DFT results

1. AlB2-type B$_2$Zr, -3% axial strain in the [1$\bar{1}$00] direction: r2SCAN mean atomic volume 10 Å3/atom [experiment: unstrained B2Zr (P6/mmm): volume = 10.18 Å³/atom (diffraction)]
2. orthorhombic CO$_2$ in Pnma, at 4 GPa: rVV10 mean atomic volume 11 Å3/atom [experiment: CO2 (Pa-3) at ambient pressure: volume = 14.82 Å³/atom (150 K, diffraction)]
3. trigonal AlGa$_7$Se$_5$Te$_3$ in P3m1, at 8 GPa: r²SCAN+D3(BJ) mean atomic volume 23 Å3/atom
4. Hf3TiSe8 in R-3m, at 6 GPa: rev-vdW-DF2 mean atomic volume 22 Å3/atom
5. tetragonal CaO$_3$Ti in I4/mcm, -2.25% axial strain in the [001] direction: PET-OMat-S (machine-learned potential) mean atomic volume 11 Å3/atom [experiment: unstrained CaO3Ti (I4/mcm): volume = 11.76 Å³/atom (298 K, diffraction)]
6. orthorhombic Ge$_2$NbSi$_4$W$_2$ in Fmm2, -2.25% axial strain in the [010] direction: r2SCAN mean atomic volume 14 Å3/atom
7. tetragonal Ag$_2$Br$_6$CsRb in P4/mmm, P4/mmm ordering, 67% unlike pairs: r2SCAN (remark: doubtful: the cells may differ in a second way, such as a distortion that only some of them made, so their differences needn't come from the stated change) mean atomic volume 31 Å3/atom
8. Ti4Mn3Fe in I4/mmm, -0.8% uniaxial strain along [001]: r2SCAN mean atomic volume 13 Å3/atom
9. IrCo2NiAl4 in R-3m: HISS mean atomic volume 12 Å3/atom
10. tetragonal CaPt$_6$Ti in P4/mmm: PBEsol mean atomic volume 16 Å3/atom
11. monoclinic CdCu$_4$MgP$_4$ in C2/m: r2SCAN mean atomic volume 16 Å3/atom
12. orthorhombic Ag$_7$Al in Pmmm: PET-OMAD-S (machine-learned potential) mean atomic volume 16 Å3/atom
13. monoclinic O$_4$WZn in P2/c, +1% axial strain in the [001] direction: HSE06 mean atomic volume 11 Å3/atom [experiment: unstrained O4WZn (P2/c): volume = 11.03 Å³/atom (diffraction)]
14. cubic LiRh$_7$ in Fm$\bar{3}$m: PET-OMat-S (machine-learned potential) mean atomic volume 14 Å3/atom
15. cubic InNTi$_3$ in Pm$\bar{3}$m: r2SCAN mean atomic volume 15 Å3/atom
16. monoclinic LaO$_6$Sr$_2$Ta in C2/m: MACE-MPA-0 (machine-learned potential) mean atomic volume 16 Å3/atom
17. tetragonal Li$_2$PbS$_2$Se$_2$Sn in P$\bar{4}$2$_1$m: PBEsol mean atomic volume 24 Å3/atom
18. 2H-SZn: PBE0 mean atomic volume 20 Å3/atom [experiment: volume = 19.81 Å³/atom (diffraction)]
19. Cu2In3Bi in Fmm2: HSE06 mean atomic volume 21 Å3/atom
20. monoclinic S$_7$SeV$_2$Zr$_2$ in Cm: r2SCAN mean atomic volume 21 Å3/atom
21. trigonal CaCsFeH$_6$Rb in P3m1: PET-OMat-S (machine-learned potential) mean atomic volume 19 Å3/atom
22. monoclinic AsCo$_2$MgP in Cm: PET-OMat-S (machine-learned potential) mean atomic volume 14 Å3/atom
23. Nb2W5 in R-3m, +2% biaxial strain in the (11-20) plane: MACE-MPA-0 (machine-learned potential) mean atomic volume 17 Å3/atom
24. PbFBr in P4/nmm: rVV10 mean atomic volume 23 Å3/atom [experiment: volume = 22.10 Å³/atom (diffraction)]